DFT results

Calculations on LiSi₈ (Pmm2) with r2SCAN yield a highest vibration at Γ, without the longitudinal shift of 490 cm⁻¹, a lowest optical vibration of 88 cm⁻¹ and a root-mean-square frequency of the vibrations of 331 cm⁻¹.

With r2SCAN, we obtain for ThOs2Si2 (I4/mmm) a formation energy of -0.83 eV per atom.

With HSE06, we obtain for LiHgB₃O₆ (P2₁/c) a theoretical band gap of 5.26 eV.

With PBEsol, Reuss's bound at 300 K, we obtain for GdCo₂B₆ (Immm) a Reuss bulk modulus at 300 K by PBEsol of 232.1 GPa.

Calculations on Li2ZnF4 (Cmmm) with r2SCAN yield an electronic permittivity of 2.09, a lowest optical vibration of -10 cm⁻¹ and a highest vibration at Γ, with the longitudinal shift of 556 cm⁻¹.

With a learned potential, at 300 K with vibrations, on a structure that the potential relaxed and DFT didn't, we obtain for CaAgSb (F4̄3m) a volume at 300 K with vibrations by a learned potential of 25.90 Å³ per atom. In experiments on CaAgSb (Pnma), the volume is 24.75 Å³/atom (diffraction).

Calculations on Zn₃Te₂I₂ (P4̄m2) with r²SCAN+D4 yield a formation energy of -0.61 eV per atom.

With phonons alone in r²SCAN, at 300 K, we obtain for Y₃P₂Se (Immm) a mean free path of electrons at 300 K in r2SCAN of 13.9 nm.

Calculations on Sr₈Sb₄H₂O (I4/mmm) with HSE06 yield a theoretical least direct gap of 1.62 eV.

Calculations on ThMn₂Ga₃ (P6/mmm) with r2SCAN yield a lead of parallel spins over the best other order of 32 meV per magnetic atom.

With an independent-particle absorption spectrum (r²SCAN, shifted to HSE06's gap), we obtain for Sr2H2ICl (P4mm) (gap: HSE06, wavelength: 1064, thickness: 500) a theoretical height of the onset of absorption above the band gap of 0.67 eV, a spread of the onset of absorption between polarisations of 0.02 eV, an absorption coefficient at 1064 nm of 0.00 per μm, a limiting solar efficiency of a film 500 nm thick of 0.0 %, a refractive index at 1064 nm of 1.91 and a birefringence at 1064 nm of 0.000.

With r²SCAN+rVV10, we obtain for Sr₂GaGeP (P2₁/m) a static dielectric constant of 21.5.